[an optimally tuned hybrid (PBE-based)] CuGeAsS [Pmn21, orthorhombic]: tuned percentage of short-range HF exchange = 24.2 %, Wannier spread Ω of the orbital used for tuning = 0.97 Å²
[DFT-r2SCAN] In2ZnGeO6 [R3, rhombohedral] (remark: without LO-TO splitting): highest-frequency Γ mode without LO–TO splitting = 658 cm^-1
[r2SCAN+rVV10] (103) Au2BaS2 surface [I41/amd, tetragonal]: VBM depth below vacuum = 4.85 eV
[DFT-r2SCAN] (11-1) Al19Co6 surface [C2/m, monoclinic], spin polarization neglected: surface energy γ = 1.48 J/m^2
[DFT-r2SCAN] Al2MgGe2 [P-3m1, trigonal]: bulk modulus = 67 GPa
[DFT-HSE06] enargite-type Cu3PS4: formation energy = -0.40 eV/atom
[DFT-r2SCAN] Al5Ir3 [C2/c, monoclinic]: calculated band gap = 0.00 eV
[an optimally tuned hybrid with spin-orbit coupling] ordered Ga0.5Al1.5O3 [P-1, triclinic]: calculated band gap = 7.26 eV [observed: Ga0.5Al1.5O3 (alloy, R-3c): band gap 7.88 eV (film, XPS energy-loss onset)]
[DFT-r2SCAN] Ti4ZnN3 [P63/mmc, hexagonal]: calculated density = 5.53 g/cm³, energy relative to the most stable decomposition products = 26 meV/atom, E_coh = 5.87 eV/atom, N(E_F) = 0.53 per eV per atom
[DFT-r2SCAN] CrZr48Si15 [P1, triclinic] (remark: the magnetic order is undecided): maximum local magnetic moment = 2.92 μ_B, magnetization = 0.00 T, unsigned degree of spin polarisation at E_F = 0.00 %, energetic preference for ferromagnetism over the lowest-lying alternative ordering = -2 meV per magnetic atom
[DFT-r2SCAN] AlMnPt2 [I4/mmm, tetragonal]: calculated density = 13.51 g/cm³, energy relative to the most stable decomposition products = 28 meV/atom, E_coh = 5.45 eV/atom, N(E_F) = 0.26 per eV per atom
[DFT-r2SCAN] (201) Mo2Nb6Hf surface [C2/m, monoclinic]: E_vac − E_F = 3.91 eV